DFT results

hexagonal Nb$_{2}$MnFe$_{3}$ [P6$_{3}$/mmc, hexagonal] | r²SCAN+DMFT at 600 K with a fixed double counting | DMFT-calculated visible light transmission (VLT) through a 10 nm metal layer 12 % | E$_{g}$ from paramagnetic DMFT optics 0.0 eV | DMFT optical spectral weight below 0.5 eV relative to band theory 93 % | optical absorption coefficient α at λ = 5000 nm (DMFT) 32.0 per μm | reflectance at a wavelength of 5000 nm from dynamical mean-field theory 86 % | solar-weighted absorptance of a smooth, flat surface from dynamical mean-field theory 31.9 %
Mn7PdN2 [P4/mmm] | r²SCAN+DMFT at 600 K with no U on the anions and a fixed double counting | DMFT-calculated visible light transmission (VLT) through a 10 nm metal layer 29 % | E$_{g}$ from paramagnetic DMFT optics 0.0 eV | DMFT optical spectral weight below 0.5 eV relative to band theory 41 % | optical absorption coefficient α at λ = 5000 nm (DMFT) 21.6 per μm | reflectance at a wavelength of 5000 nm from dynamical mean-field theory 79 % | solar-weighted absorptance of a smooth, flat surface from dynamical mean-field theory 43.3 %
L21 Co$_{2}$CrAl | r²SCAN+DMFT at 600 K with a fixed double counting | DMFT-calculated visible light transmission (VLT) through a 10 nm metal layer 16 % | E$_{g}$ from paramagnetic DMFT optics 0.0 eV | DMFT optical spectral weight below 0.5 eV relative to band theory 58 % | optical absorption coefficient α at λ = 5000 nm (DMFT) 25.9 per μm | reflectance at a wavelength of 5000 nm from dynamical mean-field theory 83 % | solar-weighted absorptance of a smooth, flat surface from dynamical mean-field theory 39 %; vs expt.: band gap = 0 eV (L2_1, metallic, no gap)
rhombohedral Ta$_{2}$Fe$_{3}$Be [R$\bar{3}$m, rhombohedral] | r²SCAN+DMFT at 600 K with a fixed double counting | DMFT-calculated visible light transmission (VLT) through a 10 nm metal layer 14 % | E$_{g}$ from paramagnetic DMFT optics 0.0 eV | DMFT optical spectral weight below 0.5 eV relative to band theory 88 % | optical absorption coefficient α at λ = 5000 nm (DMFT) 31.6 per μm | reflectance at a wavelength of 5000 nm from dynamical mean-field theory 86 % | solar-weighted absorptance of a smooth, flat surface from dynamical mean-field theory 34 %
orthorhombic HoFeCo [Imma, orthorhombic] | r²SCAN+DMFT at 600 K with a fixed double counting (remark: 4f levels left out) | DMFT-calculated visible light transmission (VLT) through a 10 nm metal layer 21 % | E$_{g}$ from paramagnetic DMFT optics 0.0 eV | DMFT optical spectral weight below 0.5 eV relative to band theory 107 % | optical absorption coefficient α at λ = 5000 nm (DMFT) 27.2 per μm | reflectance at a wavelength of 5000 nm from dynamical mean-field theory 83 % | solar-weighted absorptance of a smooth, flat surface from dynamical mean-field theory 36.5 %
Co5Ni [P-62m] | r²SCAN+DMFT at 600 K with a fixed double counting | DMFT-calculated visible light transmission (VLT) through a 10 nm metal layer 21 % | E$_{g}$ from paramagnetic DMFT optics 0.0 eV | DMFT optical spectral weight below 0.5 eV relative to band theory 73 % | optical absorption coefficient α at λ = 5000 nm (DMFT) 49.5 per μm | reflectance at a wavelength of 5000 nm from dynamical mean-field theory 92 % | solar-weighted absorptance of a smooth, flat surface from dynamical mean-field theory 25.4 %
orthorhombic TiFe$_{6}$Ga$_{6}$ [Immm, orthorhombic] | r²SCAN+DMFT at 600 K with a fixed double counting | DMFT-calculated visible light transmission (VLT) through a 10 nm metal layer 22 % | E$_{g}$ from paramagnetic DMFT optics 0.0 eV | DMFT optical spectral weight below 0.5 eV relative to band theory 68 % | optical absorption coefficient α at λ = 5000 nm (DMFT) 25.6 per μm | reflectance at a wavelength of 5000 nm from dynamical mean-field theory 81 % | solar-weighted absorptance of a smooth, flat surface from dynamical mean-field theory 43.2 %
hexagonal MgFe$_{6}$Ge$_{6}$ [P6/mmm, hexagonal] | r²SCAN+DMFT at 600 K with a fixed double counting | DMFT-calculated visible light transmission (VLT) through a 10 nm metal layer 23 % | E$_{g}$ from paramagnetic DMFT optics 0.0 eV | DMFT optical spectral weight below 0.5 eV relative to band theory 66 % | optical absorption coefficient α at λ = 5000 nm (DMFT) 29.0 per μm | reflectance at a wavelength of 5000 nm from dynamical mean-field theory 83 % | solar-weighted absorptance of a smooth, flat surface from dynamical mean-field theory 46.5 %
cubic MnFe$_{4}$Si$_{3}$ [Im$\bar{3}$m, cubic] | r²SCAN+DMFT at 600 K with a fixed double counting | DMFT-calculated visible light transmission (VLT) through a 10 nm metal layer 19 % | E$_{g}$ from paramagnetic DMFT optics 0.0 eV | DMFT optical spectral weight below 0.5 eV relative to band theory 41 % | optical absorption coefficient α at λ = 5000 nm (DMFT) 14.8 per μm | reflectance at a wavelength of 5000 nm from dynamical mean-field theory 72 % | solar-weighted absorptance of a smooth, flat surface from dynamical mean-field theory 45.9 %
orthorhombic MnOs [Pmma, orthorhombic] | r²SCAN+DMFT at 600 K with a fixed double counting | DMFT-calculated visible light transmission (VLT) through a 10 nm metal layer 8 % | E$_{g}$ from paramagnetic DMFT optics 0.0 eV | DMFT optical spectral weight below 0.5 eV relative to band theory 82 % | optical absorption coefficient α at λ = 5000 nm (DMFT) 50.5 per μm | reflectance at a wavelength of 5000 nm from dynamical mean-field theory 94 % | solar-weighted absorptance of a smooth, flat surface from dynamical mean-field theory 30.5 %
orthorhombic dicobalt germanide [Pnma, orthorhombic] | r²SCAN+DMFT at 600 K with a fixed double counting | DMFT-calculated visible light transmission (VLT) through a 10 nm metal layer 30 % | E$_{g}$ from paramagnetic DMFT optics 0.0 eV | DMFT optical spectral weight below 0.5 eV relative to band theory 93 % | optical absorption coefficient α at λ = 5000 nm (DMFT) 24.7 per μm | reflectance at a wavelength of 5000 nm from dynamical mean-field theory 82 % | solar-weighted absorptance of a smooth, flat surface from dynamical mean-field theory 43.6 %; vs expt.: Co2Ge (hexagonal, P63/mmc): band gap = 0 eV (metallic, no gap)
hexagonal Fe$_{2}$Ge [P$\bar{6}$2m, hexagonal] | r²SCAN+DMFT at 600 K with a fixed double counting | DMFT-calculated visible light transmission (VLT) through a 10 nm metal layer 28 % | E$_{g}$ from paramagnetic DMFT optics 0.0 eV | DMFT optical spectral weight below 0.5 eV relative to band theory 69 % | optical absorption coefficient α at λ = 5000 nm (DMFT) 25.4 per μm | reflectance at a wavelength of 5000 nm from dynamical mean-field theory 82 % | solar-weighted absorptance of a smooth, flat surface from dynamical mean-field theory 45.2 %
MnFe4Ge3 [Pm] | r²SCAN+DMFT at 600 K with a fixed double counting | DMFT-calculated visible light transmission (VLT) through a 10 nm metal layer 28 % | E$_{g}$ from paramagnetic DMFT optics 0.0 eV | DMFT optical spectral weight below 0.5 eV relative to band theory 92 % | optical absorption coefficient α at λ = 5000 nm (DMFT) 21.3 per μm | reflectance at a wavelength of 5000 nm from dynamical mean-field theory 79 % | solar-weighted absorptance of a smooth, flat surface from dynamical mean-field theory 47.7 %
NdFe6Ga6 [Immm] | r²SCAN+DMFT at 600 K with a fixed double counting (remark: 4f levels left out) | DMFT-calculated visible light transmission (VLT) through a 10 nm metal layer 22 % | E$_{g}$ from paramagnetic DMFT optics 0.0 eV | DMFT optical spectral weight below 0.5 eV relative to band theory 67 % | optical absorption coefficient α at λ = 5000 nm (DMFT) 25.4 per μm | reflectance at a wavelength of 5000 nm from dynamical mean-field theory 81 % | solar-weighted absorptance of a smooth, flat surface from dynamical mean-field theory 42 %
monoclinic Fe$_{3}$Ga$_{4}$ [C2/m, monoclinic] | r²SCAN+DMFT at 600 K with a fixed double counting | DMFT-calculated visible light transmission (VLT) through a 10 nm metal layer 22 % | E$_{g}$ from paramagnetic DMFT optics 0.0 eV | DMFT optical spectral weight below 0.5 eV relative to band theory 80 % | optical absorption coefficient α at λ = 5000 nm (DMFT) 21.2 per μm | reflectance at a wavelength of 5000 nm from dynamical mean-field theory 79 % | solar-weighted absorptance of a smooth, flat surface from dynamical mean-field theory 47.7 %; vs expt.: band gap = 0 eV (a metal, no gap)
TbCoB [P4/nmm] | r²SCAN+DMFT at 600 K with a fixed double counting (remark: 4f levels left out) | DMFT-calculated visible light transmission (VLT) through a 10 nm metal layer 29 % | E$_{g}$ from paramagnetic DMFT optics 0.0 eV | DMFT optical spectral weight below 0.5 eV relative to band theory 97 % | optical absorption coefficient α at λ = 5000 nm (DMFT) 33.6 per μm | reflectance at a wavelength of 5000 nm from dynamical mean-field theory 92 % | solar-weighted absorptance of a smooth, flat surface from dynamical mean-field theory 47.9 %
C15 ZrCo$_{2}$ [Fd$\bar{3}$m, cubic] | r²SCAN+DMFT at 600 K with a fixed double counting | DMFT-calculated visible light transmission (VLT) through a 10 nm metal layer 14 % | E$_{g}$ from paramagnetic DMFT optics 0.0 eV | DMFT optical spectral weight below 0.5 eV relative to band theory 97 % | optical absorption coefficient α at λ = 5000 nm (DMFT) 29.1 per μm | reflectance at a wavelength of 5000 nm from dynamical mean-field theory 86 % | solar-weighted absorptance of a smooth, flat surface from dynamical mean-field theory 32.1 %
tetragonal ordered Fe$_{5}$Ga$_{0.5}$Al$_{2.5}$ [I422, tetragonal] | r²SCAN+DMFT at 600 K with a fixed double counting | DMFT-calculated visible light transmission (VLT) through a 10 nm metal layer 28 % | E$_{g}$ from paramagnetic DMFT optics 0.0 eV | DMFT optical spectral weight below 0.5 eV relative to band theory 83 % | optical absorption coefficient α at λ = 5000 nm (DMFT) 24.1 per μm | reflectance at a wavelength of 5000 nm from dynamical mean-field theory 81 % | solar-weighted absorptance of a smooth, flat surface from dynamical mean-field theory 45.3 %
SrFe$_{4}$As$_{12}$ skutterudite | r²SCAN+DMFT at 600 K with no U on the anions and a fixed double counting | DMFT-calculated visible light transmission (VLT) through a 10 nm metal layer 17 % | E$_{g}$ from paramagnetic DMFT optics 0.0 eV | DMFT optical spectral weight below 0.5 eV relative to band theory 78 % | optical absorption coefficient α at λ = 5000 nm (DMFT) 18.0 per μm | reflectance at a wavelength of 5000 nm from dynamical mean-field theory 77 % | solar-weighted absorptance of a smooth, flat surface from dynamical mean-field theory 51.1 %; vs expt.: band gap = 0 eV (filled skutterudite, a metal, no gap)
tetragonal Mn$_{3}$Fe$_{4}$ [I4/mmm, tetragonal] | r²SCAN+DMFT at 600 K with a fixed double counting | DMFT-calculated visible light transmission (VLT) through a 10 nm metal layer 18 % | E$_{g}$ from paramagnetic DMFT optics 0.0 eV | DMFT optical spectral weight below 0.5 eV relative to band theory 56 % | optical absorption coefficient α at λ = 5000 nm (DMFT) 33.2 per μm | reflectance at a wavelength of 5000 nm from dynamical mean-field theory 86 % | solar-weighted absorptance of a smooth, flat surface from dynamical mean-field theory 30.4 %
tetragonal calcium iron arsenide [I4/mmm, tetragonal] | r²SCAN+DMFT at 600 K with no U on the anions and a fixed double counting | DMFT-calculated visible light transmission (VLT) through a 10 nm metal layer 43 % | E$_{g}$ from paramagnetic DMFT optics 0.0 eV | DMFT optical spectral weight below 0.5 eV relative to band theory 98 % | optical absorption coefficient α at λ = 5000 nm (DMFT) 17.5 per μm | reflectance at a wavelength of 5000 nm from dynamical mean-field theory 75 % | solar-weighted absorptance of a smooth, flat surface from dynamical mean-field theory 51 %
Zr2MnB2 [P4/mbm] | r²SCAN+DMFT at 600 K with a fixed double counting | DMFT-calculated visible light transmission (VLT) through a 10 nm metal layer 21 % | E$_{g}$ from paramagnetic DMFT optics 0.0 eV | DMFT optical spectral weight below 0.5 eV relative to band theory 96 % | optical absorption coefficient α at λ = 5000 nm (DMFT) 25.3 per μm | reflectance at a wavelength of 5000 nm from dynamical mean-field theory 82 % | solar-weighted absorptance of a smooth, flat surface from dynamical mean-field theory 44.3 %
Mn3CoSi4 [R3] | r²SCAN+DMFT at 600 K with a fixed double counting | DMFT-calculated visible light transmission (VLT) through a 10 nm metal layer 29 % | E$_{g}$ from paramagnetic DMFT optics 0.0 eV | DMFT optical spectral weight below 0.5 eV relative to band theory 99 % | optical absorption coefficient α at λ = 5000 nm (DMFT) 15.2 per μm | reflectance at a wavelength of 5000 nm from dynamical mean-field theory 72 % | solar-weighted absorptance of a smooth, flat surface from dynamical mean-field theory 53.2 %
tetragonal MnCo$_{4}$Ga$_{5}$ [P4/mmm, tetragonal] | r²SCAN+DMFT at 600 K with a fixed double counting | DMFT-calculated visible light transmission (VLT) through a 10 nm metal layer 35 % | E$_{g}$ from paramagnetic DMFT optics 0.0 eV | DMFT optical spectral weight below 0.5 eV relative to band theory 75 % | optical absorption coefficient α at λ = 5000 nm (DMFT) 26.9 per μm | reflectance at a wavelength of 5000 nm from dynamical mean-field theory 84 % | solar-weighted absorptance of a smooth, flat surface from dynamical mean-field theory 47.7 %